First-principles data

When unstrained MnFe2Si (Fm-3m) is measured, the volume is 10.92 Å³/atom (diffraction).
Q: What does PET-OMat-S (machine-learned potential) give for L21 MnFe2Si (ε_[001] = +0.75%, uniaxial)?
A: The volume is 10.9 Å³ per atom.

In experiments on TiSi2 (Fddd), the volume is 14.14 Å³/atom (diffraction).
Task: estimate the PBEsol result for C49-TiSi2.
Answer: volume 13.9 Å³ per atom

Q: What does r2SCAN give for SnSiO4 (#65)?
A: The volume is 9.9 Å³ per atom.

Q: What does HSE03 give for Sn5S2Se2Te (#160)?
A: The volume is 27.5 Å³ per atom.

Task: estimate the PBEsol result for Na2MgSiTe4 (#82).
Answer: volume 32.9 Å³ per atom

Task: estimate the PBEsol result for Y2ZrScSn4 (Cm).
Answer: volume 24.6 Å³ per atom

Q: What does LDA give for CdAlInGeSbAs3 (#1)?
A: The volume is 25.9 Å³ per atom.

Q: What does PBEsol give for Au5Cd (#189)?
A: The volume is 17.3 Å³ per atom.

Experimentally, SrSnO3 (Pnma) has a volume of 13.13 Å³/atom (diffraction).
Task: estimate the HSE06 result for SrSnO3 (#63).
Answer: volume 13.2 Å³ per atom

Q: What does r2SCAN give for V6AlSn (#200)?
A: The volume is 14.4 Å³ per atom.

Task: estimate the r²SCAN+D3(BJ) result for Hf2ZrSSe5 (Cm).
Answer: volume 24.9 Å³ per atom

Q: What does PET-OMAD-S (machine-learned potential) give for Cd4HgSe5 (#82)?
A: The volume is 28.3 Å³ per atom.

Task: estimate the HSE06 result for HgInPSe (#160).
Answer: volume 27.3 Å³ per atom

Q: What does AM05 give for InAl3P2Sb2 (#160)?
A: The volume is 26.0 Å³ per atom.

Task: estimate the HSE06 result for NbPdGa (#187).
Answer: volume 15.7 Å³ per atom

Q: What does PBEsol give for LiBiTe2 (#166)?
A: The volume is 28.4 Å³ per atom.